- Mo5Ge3 in I4/mcm: revPBE D(E) averaged from about 0.4 eV below to about 0.4 eV above E$_{F}$ 0.690 states/eV per atom
- zincblende BP in F-43m, +2.4% isotropic strain within the (001) plane: GGA-PBE average volume per atom 12.2 Å^3/atom [experiment: unstrained BP (F-43m): volume 11.68 Å³/atom (diffraction)]
- GaAl$_{2}$N$_{3}$ in P-3m1: LDA average volume per atom 10.0 Å^3/atom
- LaYGa$_{2}$O$_{6}$ in R32: SCAN theoretical E$_{g}$ (direct) 4.598 eV
- ordered NiAs$_{0.5}$Sb$_{0.5}$ in P-6m2: GGA-PBEsol lowest Γ-point phonon frequency excluding acoustic modes (imaginary reported as negative) 122.9 cm-1
- Se in P3$_{1}$21: PBE+D3(BJ) hole conductivity effective mass (directional harmonic mean) 0.234 mₑ, isotropic shear modulus μ (Hill approximation) 18.96 GPa, Young's modulus (Voigt–Reuss–Hill average) 46.26 GPa, elastic constant C$_{11}$ 35.66 GPa, elastic constant C$_{12}$ 9.30 GPa [experiment: hole mass 1.4 m_e (trigonal, density-of-states), shear modulus 9.2 GPa (hexagonal, 300 K, Voigt-Reuss-Hill average of measured single-crystal constants), Young's modulus 24 GPa, C11 18.7 GPa (hexagonal, single crystal, 300 K), C12 7.1 GPa (hexagonal, single crystal, 300 K)]
- Cu$_{2}$CdSn in P-6m2, +2.4% isotropic strain within the (11-20) plane: GGA-PBE lattice strain perpendicular to the (11-20) planes -4.124 %
- TaW$_{3}$N$_{4}$ in Amm2, -1% isotropic strain within the (001) plane: PET-OMAD-S (machine-learned potential) E$_{strained}$ − E$_{unstrained}$ 4.122 meV atom⁻¹, average in-plane stress (tensile positive) -6.420 GPa